Computed values

BaSrCaWO₆ [Cm] / HSE06 hybrid DFT (remark: doubtful: the cell and its end members may not have kept one structure) / energy relative to the composition-weighted average of Ba₂CaWO₆ and Sr₂CaWO₆ in their C2/m forms: 7.892 meV atom⁻¹
Ba₄AsBiO [I4mm] / GGA-PBEsol / cell volume per atom: 34.3 Å^3/atom
Sr₂OI₂ [Ibam], biaxially strained by -1% in the (100) plane / r2SCAN meta-GGA / lattice parameter a: 7.685 Å / lattice parameter b: 12.96 Å / lattice constant c: 6.444 Å / ρ: 4.606 g cm⁻³ / nearest-neighbor distance averaged over all atoms: 2.780 Å / minimum distance from O to its nearest neighbors: 2.374 Å; vs lab value: Sr2OI2 (Ibam): a = 7.452, b = 12.983, c = 6.492 Å (re-indexing of a published X-ray powder pattern, on the paper's own axes)
Ag₂TaNb₅O₁₆ [P1] / SevenNet-0 (machine-learned potential) / shear modulus (VRH average): 38.59 GPa / isotropic Young's modulus in the Voigt–Reuss–Hill (VRH) scheme: 102.8 GPa / Poisson's ratio (Hill): 0.332 / polycrystalline longitudinal elastic wave velocity v_l: 5.089 km/s / speed of sound (shear waves, polycrystal): 2.554 km/s / Debye temperature Θ_D from the average sound velocity: 362.1 K
MgZnO₂ [Cmmm], biaxially strained by -0.5% in the (001) plane / HSE06+BSE / index of refraction n at a wavelength of 589 nm accounting for electron-hole attraction: 1.933
LuCuSe₂ [Pnma] / r2SCAN meta-GGA / formation energy: -1.36 eV per atom
YRh₂NiB [P4/mmm] / GGA-PBEsol (remark: doubtful) / bulk resistivity at room temperature: 11.6 uOhm cm
SnSe₂ [Pa3̄] / r2SCAN meta-GGA (remark: without LO-TO splitting) / maximum zone-center phonon frequency (no LO-TO splitting): 248 cm⁻¹
ZrMoSiGe [Pmm2], in the TiMoSiGe lattice / GGA-PBEsol / calculated energy band gap: 0.00 eV
Al₄CO₄ [Cmc2₁], biaxially strained by -0.5% in the (001) plane / GGA-PBEsol (remark: without LO-TO splitting) / maximum zone-center phonon frequency (no LO-TO splitting): 898 cm⁻¹
ZnInAlS₄ [I4̄] / HSE06 hybrid DFT / cell volume per atom: 23.0 Å^3/atom
ScGe₂ [Cmcm], +3.6% [001] uniaxial strain, lateral dimensions fixed / DFT-LDA (remark: without LO-TO splitting) / maximum zone-center phonon frequency (no LO-TO splitting): 265 cm⁻¹
SrAu₄P₂ [R3̄m] / r2SCAN meta-GGA / ρ: 11.10 g cm⁻³ / nearest-neighbor distance averaged over all atoms: 2.636 Å / lattice parameter a: 4.453 Å / lattice constant c: 24.50 Å / first-shell ⟨d⟩ at the Au site: 2.853 Å
2H-NbS2 [P63/mmc], +1.2% biaxial strain in the (0001) plane / HSE06+D3(BJ) (remark: without LO-TO splitting) / maximum zone-center phonon frequency (no LO-TO splitting): 428 cm⁻¹; vs lab value: unstrained NbS2 (3-layer polytype, R3m): highest zone-centre phonon = 450 cm⁻¹ (Raman spectroscopy)
Ga₅N₂P₂Sb [R3m] / r²SCAN+SOC / formation energy: -0.13 eV per atom
WV₃Si₃Ge [Pm] / PET-OMat-S (machine-learned potential) / cell volume per atom: 13.9 Å^3/atom
ZrV₂C [Cmcm], in the NbV₂C lattice / HSE06 hybrid DFT / mean density of states in a window of roughly ±0.2 eV centred on E_F: 0.473 states/eV per atom
Zr6CO2 [P-31m] / r2SCAN meta-GGA (remark: doubtful) / bulk resistivity at room temperature: 140.8 uOhm cm
CrSn₄ [Im3̄m] / AM05 (remark: without LO-TO splitting) / maximum zone-center phonon frequency (no LO-TO splitting): 248 cm⁻¹
Hf₂MnAu [P4/mmm], in the Hf₂MoAu lattice / HSE06 hybrid DFT / wavenumber of the lowest-lying optical phonon at the Brillouin zone centre (negative if imaginary): 82.97 cm⁻¹
orthorhombic LaScO₃ [Pnma] / DD-RSH-CAM / calculated energy band gap: 7.39 eV; vs lab value: band gap = 6.0 eV (onset of optical conductivity)
Li2GaAlO4 [I-4] / WC / CBM effective mass: 0.43 m_e
Ga2Al2N3As [Cm] / RPA@r²SCAN / formation energy: -0.58 eV per atom
InGaAl₂N₄ [Amm2] / GGA-PBEsol / cell volume per atom: 11.9 Å^3/atom
CdO [R3m] / MACE-MPA-0 (machine-learned potential) / cell volume per atom: 17.1 Å^3/atom; vs lab value: CdO (Fm-3m): volume = 12.94 Å³/atom (diffraction)
Pt₂B [P4/mmm] / DFT-LDA / formation energy: -0.09 eV per atom
Pt₅Cd [Cmmm] / GGA-PBEsol (remark: without LO-TO splitting) / maximum zone-center phonon frequency (no LO-TO splitting): 193 cm⁻¹
Mo₃WSe₁₂ [P1̄] / GGA-PBEsol / formation energy: -0.21 eV per atom
GaIn4P2As3 [Imm2] / LAK / calculated energy band gap: 0.95 eV
RbKTl₂In₄Te₄ [C2/m], in the RbKTl₂Au₄Te₄ lattice / HISS / calculated energy band gap: 0.38 eV
Sr₂LaTaSe₆ [R3̄] / r2SCAN meta-GGA / formation energy: -1.71 eV per atom
Lu2InSn3O6 [C2/m] / r2SCAN meta-GGA / bulk modulus B_0: 117 GPa